DFT results

* Bi$_2$Te$_2$Se, nanosheet: DFT (PBEsol) unit-cell parameter a 4.264 Å, mean nearest-neighbour distance 3.037 Å, out-of-plane distance between the outermost atoms 7.203 Å, mean Se–neighbor distance (6 nearest neighbors) 3.073 Å
* Si5Ge4Sn in Imm2, neutral Si vacancy (site 4 of 5), 50-atom cell, from the pure elements: r2SCAN+rVV10 (remark: doubtful: it includes the strain energy of another functional's geometry) formation energy E$_f$ 1.1 eV
* TaSnS4 in P2/m: optB88-vdW (remark: without LO-TO splitting) highest optical phonon frequency at Γ 341 1/cm
* 2H-SiC: WC mean atomic volume 11 Å3/atom [lab value: volume 10.34 Å³/atom (diffraction)]
* Si$_7$Ge$_6$Sn in Cm, neutral vacancy on the Si sublattice (VSi) (site 7 of 7), 42-atom cell: DFT (PBE) computed occupied-unoccupied gap 0.000 eV
* Pd$_2$Au in Immm, neutral vacancy on the Au sublattice (VAu), 27-atom cell: DFT (PBEsol) average nearest-neighbor outward relaxation at the defect site -0.048 Å, maximum change in position of a host atom 0.077 Å
* w-BN, neutral vacancy on the N sublattice (VN), under +1.5% of biaxial strain in the (0001) plane, 36-atom cell, B-rich: MACE-MPA-0 (machine-learned potential) formation energy E$_f$ 4.6 eV
* Nb$_6$AlIn in Pm-3: r2SCAN meta-GGA mean atomic volume 18 Å3/atom
* BiTeCl in P6$_3$mc, nanosheet, 3 layers: HSEsol (remark: doubtful) conduction band minimum below the vacuum level 6.6 eV
* GeSiC2 in I-42d, (110) surface, 7.9 Å film, hydrogen-capped: HSE06@PBE conduction band minimum below the vacuum level 2.2 eV
* GaTe in R3m, nanosheet, 3 layers: r2SCAN+D3(BJ) mean nearest-neighbour distance 2.546 Å, out-of-plane distance between the outermost atoms 21.90 Å, average spacing between neighboring layers 8.477 Å
* (11-20)-oriented Al$_2$PAs surface in R3m, 3.9 Å film: DFT (PBEsol) mean nearest-neighbour distance 2.332 Å, z$_{max}$ − z$_{min}$ of the slab's atomic positions 2.567 Å, minimum interatomic distance 2.298 Å
* (10-10)-oriented ZrTa$_2$C$_3$ surface in P-3m1, 8.3 Å film: DFT (PBE) vacuum work function 4.4 eV
* ZrHfSi2 in P21/m, Ga substituting for Si (next to 3 Hf, 2 Si and 4 Zr), 1 in 16: MACE-MPA-0 (machine-learned potential) energy of substitution 0.5 eV
* (11-20)-oriented Ge$_2$SbAuTe$_5$ surface in P3m1, 8.5 Å film: DFT-LDA electronic DOS in a window of about ±0.2 eV centered on the Fermi energy 0.374 states/eV per atom
* defect chalcopyrite CdAl$_2$Te$_4$, neutral Al-on-Cd antisite defect (AlCd), 35-atom cell, from the pure elements: DFT (PBE) (remark: doubtful) formation energy E$_f$ 1.0 eV
* δ-WC: optB86b-vdW electronic DOS in a window of about ±0.4 eV centered on the Fermi energy 0.153 states/eV per atom
* (001)-oriented scheelite ZrGeO$_4$ surface, 8.0 Å film: DFT (PBE) surface energy per unit area 0.8 J m-2
* Na$_2$AgIn$_3$S$_6$ in C2/m: DFT-LDA mean atomic volume 20 Å3/atom
* GeSi$_2$O$_6$ in C2, N-for-O substitution (NO) (site 2 of 3), 16.7% N: mBJ net spin magnetisation per cell 1 Bohr magnetons, highest spin magnetic moment among all atomic sites 0.609 Bohr magnetons
* MgTiO3 in C2/m: r2SCAN meta-GGA unit-cell parameter a 11.17 Å, unit-cell edge length b 2.945 Å, lattice parameter c 6.560 Å
* LiHg in R-3m, neutral N interstitial defect ($\mathrm{N_{i}}$), 32-atom cell: PBE+D3 electronic DOS in a window of about ±0.4 eV centered on the Fermi energy 0.296 states/eV per atom
* orthorhombic tridymite (SiO$_2$) in C222$_1$, (110) facet, 13.2 Å film: PBE+D3 computed E$_{gap}$ 1.4 eV [lab value: bulk SiO2 (amorphous, fused silica): band gap 9.0 eV (298 K)]
* (10-10)-oriented wurtzite AlN surface in P6$_3$mc, 13.5 Å film: HSE06@PBE computed direct band gap 4.129 eV [lab value: bulk AlN (P63mc): band gap 6.02 eV (298 K, direct)]